We ran r2SCAN+D4 on CO<sub>2</sub>-III (at 0.5 GPa) and found that its theoretical smallest direct gap is 7.856 eV. When Ga<sub>3</sub>Al<sub>3</sub>Sb<sub>2</sub>PAs<sub>3</sub> (space group Cm, no. 8) (-1.5% uniaxial strain along [100]) is calculated with r2SCAN, the theoretical smallest direct gap is 1.457 eV. When C<sub>6</sub>H<sub>2</sub>F<sub>4</sub>O<sub>2</sub> (space group P2<sub>1</sub>/c, no. 14) (at 1 GPa) is calculated with HSE06+D3, the theoretical smallest direct gap is 4.347 eV. When As<sub>2</sub>Se<sub>3</sub> (space group C2/m, no. 12) (-2% uniaxial strain along [010]) is calculated with HSE06+D3, the theoretical smallest direct gap is 1.206 eV, the energy relative to the unstrained cell is 2.902 meV/atom and the uniaxial stress, positive in tension is -1.961 GPa. In experiments on unstrained As2Se3 (phase not stated), the smallest direct gap is 2.0 eV (single crystal, 300 K, optical absorption). When Y6ScInN8 (space group P2/m) (+1.6% uniaxial strain along [100], other dimensions held) is calculated with PBEsol, the theoretical smallest direct gap is 0.401 eV. We ran LDA on C<sub>6</sub>H<sub>4</sub>ClNO<sub>2</sub> (space group P1, no. 1) and found that its theoretical smallest direct gap is 2.893 eV. When Al<sub>3</sub>BAs<sub>3</sub>Sb (space group Amm2, no. 38) (-2% uniaxial strain along [001]) is calculated with GLLB-SC, the theoretical smallest direct gap is 1.315 eV. We ran HSE06+D3 on orthorhombic I (space group Cmce) and found that its theoretical smallest direct gap is 2.180 eV and its hole mass (harmonic mean over directions) is 0.366 m_e. Experimentally, it has a band gap of 1.3 eV.